Calculations on Bi1 Br1 Hg3 Te4 [P6_3mc] with HSE06 yield a computed energy gap of 1.56 eV.
Calculations on Pb1 Pd1 Sn1 [F-43m] with r2SCAN yield a density of 9.90 g/cc, a formation energy ΔEcp relative to the most competing phases of 90 meV atom⁻¹, a cohesion energy of 3.64 eV per atom and an electronic DOS g(EF) of 0.42 per eV per atom.
With r²SCAN+D4, we obtain for C2 Cl3 N1 S2 [P2_1/m] a ΔEf of 0.01 eV per atom.
Calculations on Mo4 P3 Si1 [P-6m2] with r2SCAN yield a cell volume per atom of 14.6 A^3/atom.
With HSE06, we obtain for BaBeSe2 [I-42d] a ΔEf of -1.48 eV per atom.
With r²SCAN+rVV10, we obtain for LiOH·H2O [Cm] a computed energy gap of 5.48 eV.
Calculations on Rb2SnI6 [P4/mnc] with r²SCAN+rVV10 yield a ΔEf of -1.02 eV per atom.
As measured, BiSI (Pnma) has a smallest direct gap of 1.63 eV (room-temperature photoluminescence peak). Calculations on bismuth sulfoiodide [I4/m] with HSE06 yield a computed Eg^dir of 2.30 eV.
With r2SCAN, we obtain for Li3Al2H8(BH4) [P1] a formation energy ΔEcp relative to the most competing phases of 34 meV atom⁻¹.
Experimentally, TaSe2 (R3m) has a density of 8.6 g/cm³ (3R). Calculations on 3R-TaSe2 [R3m] with optB86b-vdW yield a density of 8.53 g/cc and an electronic DOS g(EF) of 0.88 per eV per atom.
With HSE06, we obtain for P2O2F4 [P1] a computed energy gap of 6.70 eV.
With r²SCAN+U, we obtain for Mg1 Mo1 O6 Se1 [P2_1] a net spin moment of 0.00 μB per atom.
With r2SCAN, we obtain for Ba1 Fe2 La1 O6 [P4/mmm] a net spin moment of 0.00 μB per atom.
Calculations on Cu4Au2O7 [C2] with HSE06 yield a computed Eg^dir of 0.82 eV.
Calculations on Ba2MgB6O12 [R-3] with G₀W₀@r²SCAN, before the exciton yield a computed G0W0 band gap without excitonic effects of 8.55 eV.
With RPBE against the same mixture, we obtain for Cs3 H6 In1 [C2/m] (compare: mixture) a RPBE energy relative to the mixture of competing phases of 83 meV atom⁻¹.
With r²SCAN+rVV10, we obtain for I1 Na1 O2 Tl4 [C2/c] a cell volume per atom of 26.4 A^3/atom.
Calculations on Ba2 O3 Ti1 [Immm] with r2SCAN (remark: the magnetic order is undecided) yield a net spin moment of 0.00 μB per atom.
When Na2TeO3 (P21/c) is measured, the formation enthalpy is -1003 kJ/mol. Calculations on Na2TeO3 [Cc] with r²SCANh yield a ΔEf of -1.55 eV per atom.
With HSE06, we obtain for F3 O1 Pa1 [Cmmm] a computed Eg^dir of 5.40 eV.
Calculations on Cu2 P2 Si1 [I-42d] with HSEsol yield a computed energy gap of 0.00 eV.
Calculations on ScAl [Cmcm] with r2SCAN yield a bulk modulus of 79 GPa.
Calculations on Cu2 K1 Se4 V1 [Ama2] with PBE yield a density of 4.31 g/cc, a formation energy ΔEcp relative to the most competing phases of -4 meV atom⁻¹ and a cohesion energy of 3.68 eV per atom.
With r2SCAN, we obtain for N4 Ta2 W3 [P6_3/mmc] a net spin moment of 0.00 μB per atom.
Calculations on CrWO4 [Immm] with r2SCAN yield a cell volume per atom of 10.5 A^3/atom.
With GLLB-SC, we obtain for Cs3 Sb7 [R3c] a computed GLLB-SC direct–fundamental gap difference of 0.02 eV.
Calculations on Ca2 H6 Na1 Re1 [P2_1/c] with r2SCAN (remark: the crystal is unstable) yield a decomposition energy per H2 released of 0.44 eV per molecule.
Calculations on Al2 Co1 Zn1 [P4/mmm] with r2SCAN yield a cell volume per atom of 13.3 A^3/atom.
Measurements on KCrF3 (monoclinic perovskite (I112/m), C2/m) find an ordered moment of 3.34 μB (for Cr, 10 K, neutron powder diffraction). Calculations on cubic potassium chromium trifluoride with r2SCAN yield a maximum on-site magnetic moment of 3.25 Bohr magnetons, a Js of 0.66 T, an absolute spin polarisation at the Fermi level of 100 % and an energy gain of the FM state over the most stable alternative spin configuration of 71 meV per magnetic atom.
Calculations on Li1 Mn2 O8 Ti3 [R3m] with r2SCAN yield a cell volume per atom of 11.1 A^3/atom.
With HSE06, we obtain for indium(III) telluride [Cc] a net spin moment of 0.00 μB per atom.
Calculations on Sr3Co2O5Br2 [Imm2] with r²SCAN+U+rVV10 yield a ΔEf of -2.19 eV per atom.